{"formula": "MgZn2Te3", "sg": "Cmc21", "xc": "r2SCAN meta-GGA", "atomic volume [A^3/atom]": 30.3}
{"formula": "In8Se", "sg": "I4/mmm", "xc": "r2SCAN+rVV10", "atomic volume [A^3/atom]": 25.8}
{"formula": "Sc7Ir2Te2", "sg": "Imm2", "xc": "r2SCAN meta-GGA", "atomic volume [A^3/atom]": 22.1}
{"formula": "LaTlSn2", "sg": "P4/mmm", "xc": "r2SCAN+rVV10", "atomic volume [A^3/atom]": 27.6}
{"formula": "Ru3Ir7", "sg": "C2/m", "xc": "r2SCAN meta-GGA", "atomic volume [A^3/atom]": 14.0}
{"formula": "KScSi2O6", "sg": "C2/c", "xc": "r2SCAN meta-GGA", "atomic volume [A^3/atom]": 12.1}
{"formula": "Zn2GeS4", "sg": "I-4", "xc": "HSE06 hybrid DFT", "atomic volume [A^3/atom]": 21.0}
{"formula": "BiSbS3", "sg": "Pnma", "xc": "HSE06+D3", "atomic volume [A^3/atom]": 23.3}
{"formula": "Ba3ZnO4", "sg": "R-3c", "xc": "r2SCANh", "atomic volume [A^3/atom]": 18.6}
{"formula": "Li2SrSnO4", "sg": "I-42m", "xc": "r2SCAN+rVV10", "atomic volume [A^3/atom]": 12.5}
{"formula": "Ni7Cu", "sg": "Fm-3m", "xc": "r2SCAN meta-GGA", "atomic volume [A^3/atom]": 10.6}
{"formula": "platinum", "sg": "Im-3", "xc": "r2SCAN meta-GGA", "atomic volume [A^3/atom]": 15.8, "observed": "Pt (Fm-3m): volume = 15.09 Å³/atom (diffraction)"}